Calculated properties

crystal; symmetry; case; functional; remark; result; experiment
orthorhombic CKNS; -; +3% [100] uniaxial strain, lateral dimensions fixed; SCAN; doubtful; harmonic mean of the directional hole effective masses 1.584 mₑ; -
Al6AsN5; R3, rhombohedral; +1% (0001) biaxial strain; rSCAN; -; harmonic mean of the directional hole effective masses 0.835 mₑ; -
3R-MoS2; -; shear strain of +3% between the [1-100] and [0001] directions; rev-vdW-DF2; -; "harmonic mean of the directional hole effective masses 0.749 mₑ; energy difference ΔE with respect to the unstrained lattice 1.004 meV atom⁻¹; tangential stress 0.631 GPa"; unstrained MoS2 (2H, P63/mmc): hole mass 0.8 m_e (in the basal plane, 20 K, ARPES)
SrBi2TiO6; R3; at 3 GPa; DFT-r2SCAN; -; harmonic mean of the directional hole effective masses 2.649 mₑ; -
C4H12Br4FeP; F-43m, cubic; 1.5 GPa; HISS; -; "harmonic mean of the directional hole effective masses 0.870 mₑ; largest on-site spin moment 4.052 μB"; -
magnesium tin sulfide (MgSnS2); P4/nmm, tetragonal; -; DFT (LDA); -; harmonic mean of the directional hole effective masses 0.575 mₑ; -
barium palladium oxide (BaPdO3); P6_3mc, hexagonal; -; DFT-HSE06; doubtful; harmonic mean of the directional hole effective masses 3.349 mₑ; -
potassium calcium iodide (K2CaI4); I4/mmm, tetragonal; -; TPSS; -; harmonic mean of the directional hole effective masses 1.527 mₑ; -
Cd3Se2Te; P3m1, trigonal; -; OFR2; -; harmonic mean of the directional hole effective masses 0.178 mₑ; -
Sc4Se5Te; C2, monoclinic; uniaxial [100] strain of +2.4%; DFT-r2SCAN; -; "harmonic mean of the directional hole effective masses 0.387 mₑ; energy difference ΔE with respect to the unstrained lattice 3.250 meV atom⁻¹; uniaxial stress (+ tensile, − compressive) 1.754 GPa"; -
CSe2; Pbcn, orthorhombic; -; vdW-DF3-opt2; doubtful; harmonic mean of the directional hole effective masses 0.969 mₑ; -
NaO2Sb; C2/c, monoclinic; -; DFT-r2SCAN; -; harmonic mean of the directional hole effective masses 0.898 mₑ; -
bismuth sulfide (Bi2S3); P2_1/c, monoclinic; -; rev-vdW-DF2; doubtful: it relaxed to a cell whose proportions differ from the given one's by over 8%; harmonic mean of the directional hole effective masses 0.409 mₑ; -
AuAlSTe; I212121; -; WC; doubtful; harmonic mean of the directional hole effective masses 0.195 mₑ; -
zinc oxide (ZnO); P3m1, trigonal; uniaxial [11-20] strain of +2.4%; DFT (LDA); -; harmonic mean of the directional hole effective masses 0.443 mₑ; unstrained ZnO (wurtzite, P63mc): hole mass 0.6 m_e (298 K)
K5AgO2Te; P4/mmm; -; DFT-PBEsol; -; "harmonic mean of the directional hole effective masses 1.795 mₑ; Voigt–Reuss–Hill shear modulus 11.28 GPa; VRH-averaged elastic modulus E 29.27 GPa; elastic stiffness constant C11 43.98 GPa; elastic stiffness constant C12 8.75 GPa"; -